Simulation summary

B2 MgLu
functional: PET-OMat-S (machine-learned potential)
volume: 25.9 Å³ per atom
measured: volume 25.33 Å³/atom (diffraction)

NaLiMn2Te4 (Pm, no. 6)
functional: PBE
volume: 30.0 Å³ per atom

SnGe4Si (Imm2), -1% biaxial strain in the (001) plane
functional: PBEsol
volume: 23.9 Å³ per atom

FeCo6Pt7 (P4/mmm, no. 123), pressure: 2.5 GPa
functional: PBE
volume: 13.5 Å³ per atom

ScCu2InO4 (P-3m1), -2% uniaxial strain along [1-100]
functional: MACE-MPA-0+D3(BJ) (machine-learned potential)
volume: 13.3 Å³ per atom

AsTe (Fm-3m, no. 225)
functional: LDA
volume: 24.4 Å³ per atom

Pt2TeSe3 (P2/m, no. 10)
functional: r2SCAN+D3(BJ)
volume: 21.8 Å³ per atom

Cu3In2AlO6 (C2/m, no. 12), under uniaxial strain of +2% in the [100] direction
functional: optB88-vdW
volume: 13.1 Å³ per atom

wurtzite silicon carbide
functional: PBE
volume: 10.5 Å³ per atom
measured: volume 10.34 Å³/atom (diffraction)

Mn2AsBr (P3m1, no. 156), pressure: 4 GPa
functional: rVV10
volume: 20.4 Å³ per atom

indium antimonide (Pmmn, no. 59)
functional: PBE
volume: 28.3 Å³ per atom
measured: InSb (F-43m): volume 33.98 Å³/atom (diffraction)

yttrium tantalate (P-4m2, no. 115), pressure: 2.5 GPa
functional: MACE-MPA-0 (machine-learned potential)
volume: 11.5 Å³ per atom
measured: YTaO4 (P2/c) at ambient pressure: volume 12.22 Å³/atom (diffraction)

Cd3ZnSe4 (Pm, no. 6), under uniaxial strain of +0.8% in the [100] direction
functional: PET-OMAD-S (machine-learned potential)
volume: 26.7 Å³ per atom

HfW3Mo2N6 (P-3m1, no. 164)
functional: SevenNet-0 (machine-learned potential)
volume: 10.5 Å³ per atom

Zn4SSe2Te (I-4, no. 82), under uniaxial strain of +1.5% in the [100] direction
functional: Stillinger-Weber (force field)
volume: 23.6 Å³ per atom

rock-salt yttrium antimonide, pressure: 3 GPa
functional: r2SCAN
volume: 28.6 Å³ per atom
measured: YSb (Fm-3m) at ambient pressure: volume 29.28 Å³/atom (diffraction)

WMoS4 (P-6m2, no. 187), under uniaxial strain of +1.5% in the [0001] direction
functional: GFN1-xTB (tight binding)
remark: doubtful: it relaxed to a cell whose proportions differ from the given one's by over 8%
volume: 17.5 Å³ per atom

Ta3Nb5N8 (P3m1, no. 156), ε_biax = -3% in the (0001) plane
functional: PET-OMat-S (machine-learned potential)
volume: 10.5 Å³ per atom

MoWN2 (P3m1, no. 156), ε_biax = +0.5% in the (10-10) plane
functional: PET-OMAD-S (machine-learned potential)
volume: 9.9 Å³ per atom

Sc2YInO6 (R3, no. 146), ε_biax = +1.5% in the (0001) plane
functional: LDA
volume: 12.2 Å³ per atom

PtNi3Ge2Si2 (Pm, no. 6), ε_biax = +2.4% in the (100) plane
functional: AM05
volume: 13.6 Å³ per atom

hcp yttrium, under uniaxial strain of +1.5% in the [11-20] direction
functional: r2SCAN
volume: 33.8 Å³ per atom
measured: unstrained Y (P63/mmc): volume 33.79 Å³/atom (diffraction)

tin disulfide (Fd-3m, no. 227)
functional: PBE+D3(BJ)
volume: 23.1 Å³ per atom

TiMo3N4 (P-6m2, no. 187), ε_biax = +1.5% in the (0001) plane
functional: PET-OMat-S (machine-learned potential)
volume: 10.2 Å³ per atom

rammelsbergite (nickel diarsenide), ε_biax = -0.8% in the (001) plane
functional: PET-MAD-S 1.6 (machine-learned potential)
volume: 16.2 Å³ per atom
measured: unstrained NiAs2 (Pnnm): volume 16.29 Å³/atom (diffraction)

argutite (germanium dioxide)
functional: PBE
volume: 9.8 Å³ per atom
measured: volume 9.26 Å³/atom (diffraction)

LuTaO4 (P-4m2), at 2.5 GPa
functional: PBEsol
volume: 10.7 Å³ per atom
measured: LuTaO4 (P2/c) at ambient pressure: volume 11.92 Å³/atom (diffraction)

ScCdInO4 (R3m, no. 160), pressure: 3 GPa
functional: PBE
volume: 13.9 Å³ per atom

In3P2Sb (P3m1, no. 156)
functional: PBEsol
volume: 28.3 Å³ per atom

MgZn5O6 (Cm, no. 8), under uniaxial strain of -3% in the [100] direction
functional: rigid-ion Morse (force field)
volume: 11.6 Å³ per atom

Y2Sc3N5 (R-3m)
functional: PBE
volume: 12.8 Å³ per atom

LiMnAs (P4/nmm, no. 129)
functional: PBEsol
volume: 14.3 Å³ per atom